Simulation summary

## chloromagnesite (magnesium chloride), (0001) in-plane biaxial strain of +3%
PBE+D3(BJ) results
remark: without LO-TO splitting
top optical phonon: 320 cm⁻¹

## trigonal magnesium phosphide (Mg3P2) (space group P-3m1, No. 164)
PET-OMat-S+D3(BJ) (machine-learned potential) results
remark: without LO-TO splitting
top optical phonon: 354 cm⁻¹

## WMoSe4, sheet
Stillinger-Weber (force field) results
remark: without LO-TO splitting
top optical phonon: 392 cm⁻¹

## rocksalt hafnium carbide
DFT (PBE) results
remark: without LO-TO splitting
top optical phonon: 426 cm⁻¹

## Li2TeO3 (space group Cc)
MACE-MPA-0 (machine-learned potential) results
remark: without LO-TO splitting
top optical phonon: 678 cm⁻¹

## β-cristobalite silica (space group I-42d, No. 122), (001) in-plane biaxial strain of +0.5%
DFT (PBE) results
remark: without LO-TO splitting
top optical phonon: 1105 cm⁻¹
experimental value: unstrained SiO2 (rutile (stishovite), P42/mnm): highest zone-centre phonon = 967 cm⁻¹ (Raman scattering)

## rhombohedral lithium bismuthate (LiBiO3) (space group R-3, No. 148), lattice parameters set to LiNbO3 values
DFT (PBEsol) results
remark: without LO-TO splitting
top optical phonon: 607 cm⁻¹

## trigonal Ti2CuAl (space group P3m1, No. 156)
SevenNet-0 (machine-learned potential) results
remark: without LO-TO splitting
top optical phonon: 232 cm⁻¹

## trigonal Cu2GaAlO4 (space group P-3m1, No. 164)
DFT (PBEsol) results
remark: without LO-TO splitting
top optical phonon: 775 cm⁻¹

## HfZr2SiO8 (space group I-42m)
PET-OMat-S (machine-learned potential) results
remark: without LO-TO splitting
top optical phonon: 816 cm⁻¹

## trigonal Sc2InN3 (space group P-3m1, No. 164), -1% axial strain in the [0001] direction
r2SCAN meta-GGA results
remark: without LO-TO splitting
top optical phonon: 637 cm⁻¹

## orthorhombic SnGe2O6 (space group C222, No. 21)
MACE-MPA-0 (machine-learned potential) results
remark: without LO-TO splitting
top optical phonon: 906 cm⁻¹

## tetragonal La2ScAlO6 (space group P4/mmm, No. 123)
DFT (PBEsol) results
remark: without LO-TO splitting
top optical phonon: 754 cm⁻¹

## wurtz-stannite Li2CdSnS4, (001) biaxial strain, ε_∥ = +3.6%, ε_⊥ = 0
r2SCAN meta-GGA results
remark: without LO-TO splitting
top optical phonon: 363 cm⁻¹

## orthorhombic chromium sulfide bromide (CrSBr) (space group Pmmn, No. 59), P = 4 GPa
rev-vdW-DF2 results
remark: without LO-TO splitting
top optical phonon: 372 cm⁻¹
experimental value: CrSBr (orthorhombic layered, Pmmn) at ambient pressure: highest zone-centre phonon = 367.5 cm⁻¹ (single crystal, Raman scattering)

## WC-type vanadium nitride (space group P-6m2, No. 187)
DFT (PBEsol) results
remark: without LO-TO splitting
top optical phonon: 609 cm⁻¹

## trigonal HfSSe (space group P3m1, No. 156), (0001) in-plane biaxial strain of -3.6%
PBE+D3(BJ) results
remark: without LO-TO splitting
top optical phonon: 327 cm⁻¹

## orthorhombic ordered Ge0.25Si0.75O2 (space group Immm, No. 71), P = 2 GPa
DFT (PBEsol) results
remark: without LO-TO splitting
top optical phonon: 913 cm⁻¹

## trigonal K2PdC2 (space group P-3m1, No. 164)
DFT (PBEsol) results
remark: without LO-TO splitting
top optical phonon: 1849 cm⁻¹
experimental value: highest zone-centre phonon = 1850 cm⁻¹ (powder, Raman)

## 3C-silicon carbide (space group F-43m, No. 216), -2.4% axial strain in the [001] direction
DFT-LDA results
remark: without LO-TO splitting
top optical phonon: 810 cm⁻¹
experimental value: unstrained SiC (3C (zinc blende), F-43m): highest zone-centre phonon = 797.5 cm⁻¹ (292 K, FTIR reflectance)

## hexagonal beryllium (Be) (space group P6_3/mmc, No. 194), (0001) in-plane biaxial strain of -0.8%
DFT (PBE) results
remark: doubtful; without LO-TO splitting
top optical phonon: 799 cm⁻¹

## orthorhombic BTO
DFT (PBE) results
remark: without LO-TO splitting
top optical phonon: 542 cm⁻¹
experimental value: highest zone-centre phonon = 532 cm⁻¹ (Raman scattering)

## hexagonal boron nitride (BN) (space group P-6m2, No. 187), (0001) in-plane biaxial strain of +1%
rev-vdW-DF2 results
remark: without LO-TO splitting
top optical phonon: 1291 cm⁻¹
experimental value: unstrained BN (hexagonal, AA' stacking, P63/mmc): highest zone-centre phonon = 1367 cm⁻¹ (infrared spectroscopy)

## rhombohedral BiSbSe2Te (space group R3m, No. 160)
DFT-LDA results
remark: without LO-TO splitting
top optical phonon: 181 cm⁻¹
experimental value: highest zone-centre phonon = 186.6 cm⁻¹ (5 K, polarised Raman scattering)